Computed values

Within HSE03, K4ThO4 (C2/m) is found to have a calculated band gap of 2.30 eV.
Within M05-2X, CdZnTe2 (Pna21) is found to have a calculated band gap of 4.34 eV.
Within hybrid DFT (HSE06), VCo (#221) (uniaxial strain ε = +1.5% along [111]) is found to have a calculated band gap of 0.00 eV.
Within DFT (PBEsol), PbCdSe2 (P3m1) (at 4 GPa) is found to have a calculated band gap of 0.69 eV.
Within PBEsol+DMFT, LaRuSbO6 (P312) is found to have a calculated band gap of 0.41 eV.
orthorhombic calcium zirconium oxide (+2.4% (010) biaxial strain) was studied in hybrid DFT (HSE06), where its calculated band gap equals 5.50 eV.
Within GW (G₀W₀@r2SCAN), Pb<sub>3</sub>Si<sub>3</sub>N<sub>8</sub> (#174) (-1.6% (0001) biaxial strain) is found to have a calculated band gap of 1.30 eV.
Ti<sub>3</sub>MoCu<sub>2</sub> (#164) (constrained to the Ti<sub>3</sub>MoAl<sub>2</sub> lattice) was studied in DFT (PBEsol), where its calculated band gap equals 0.00 eV.
Sn<sub>2</sub>WMoTe<sub>8</sub> (#156) was studied in DFT-LDA, where its calculated band gap equals 0.00 eV.
Within PBE0, calcium acetylide (#139) (-3.6% equibiaxial strain in (110), other strain components zero) is found to have a calculated band gap of 2.80 eV.
Ba<sub>3</sub>As<sub>2</sub>Sb (#189) was studied in hybrid DFT (HSE06), where its calculated band gap equals 0.81 eV.
Within hybrid DFT (HSE06), La<sub>2</sub>YScO<sub>6</sub> (#187) (-3% [0001] uniaxial strain, lateral dimensions fixed) is found to have a calculated band gap of 3.04 eV.
SnPbAs<sub>2</sub> (#160) (shear strain of +3.6% between the [11-20] and [1-100] directions) was studied in r2SCAN+rVV10, where its calculated band gap equals 0.00 eV.
BeZn<sub>2</sub>Se<sub>2</sub>Te (#156) (+1.5% (10-10) biaxial strain) was studied in GLLB-SC, where its calculated band gap equals 1.03 eV.
In experiments on unstrained C6H6 (Pbca), the band gap is 7.6 eV (lower end of the quoted range of measured gaps). Within HSE06+D3(BJ), benzene (#61) (+2.25% (010) biaxial strain) is found to have a calculated band gap of 5.45 eV.
Within PBEsol+DMFT, Ni<sub>7</sub>Si (#187) is found to have a calculated band gap of 0.00 eV.
Experiment gives PbO (β-PbO massicot, orthorhombic, Pbcm) at ambient pressure a band gap of 2.7 eV. Within hybrid DFT (HSE06), β-lead monoxide (at 2 GPa) is found to have a calculated band gap of 2.85 eV.
Within BLYP, Ga2TaSbO8 (Cmmm) (at 6 GPa) is found to have a calculated band gap of 1.65 eV.
Within TPSS, CuNCO (#63) is found to have a calculated band gap of 1.62 eV.
CdZn<sub>4</sub>Se<sub>4</sub>Te (#160) was studied in hybrid DFT (HSE06), where its calculated band gap equals 0.69 eV.
Rb<sub>2</sub>MnBr<sub>4</sub> (#69) (+2% [001] uniaxial strain, lateral dimensions fixed) was studied in hybrid DFT (HSE06), where its calculated band gap equals 4.47 eV.
GaAl3SbAs3 (P3m1) was studied in DFT (r2SCAN), where its calculated band gap equals 0.35 eV.
Within rMS-RPBEl, Sn<sub>5</sub>Pb<sub>2</sub>Si<sub>3</sub> (#44) (+1% (001) biaxial strain) is found to have a calculated band gap of 0.00 eV.
Mg4ZnS5 (R3m) (-0.75% uniaxial strain along [11-20]) was studied in GW (G₀W₀@r2SCAN), where its calculated band gap equals 4.45 eV.
MnFePtNi<sub>5</sub> (#38) was studied in DFT (r2SCAN), where its calculated band gap equals 0.00 eV.
La<sub>4</sub>IrO<sub>7</sub> (#12) (at 2 GPa) was studied in MS-B86bl, where its calculated band gap equals 0.00 eV.
As measured, unstrained UGe2 (Cmmm) has a band gap of 0 eV (a metal, no gap). Within hybrid DFT (HSE06), uranium digermanide (#65) (+4.5% equibiaxial strain in (100), other strain components zero) is found to have a calculated band gap of 0.00 eV.
La<sub>2</sub>CoNiCu<sub>2</sub>Si<sub>4</sub> (#99) was studied in DFT-LDA, where its calculated band gap equals 0.00 eV.
K<sub>2</sub>TiBr<sub>4</sub>I<sub>2</sub> (#12) (at 6 GPa) was studied in DD-r2SCANH, where its calculated band gap equals 2.22 eV.
C<sub>2</sub>H<sub>3</sub>P (#36) (at 1.5 GPa) was studied in DD-r2SCANH, where its calculated band gap equals 5.40 eV.
In<sub>5</sub>C<sub>3</sub>N (#186) was studied in vdW-DF2, where its calculated band gap equals 0.00 eV.
Within hybrid DFT (HSE06), Mg<sub>5</sub>ZnS<sub>4</sub>TeSe (#6) is found to have a calculated band gap of 2.39 eV.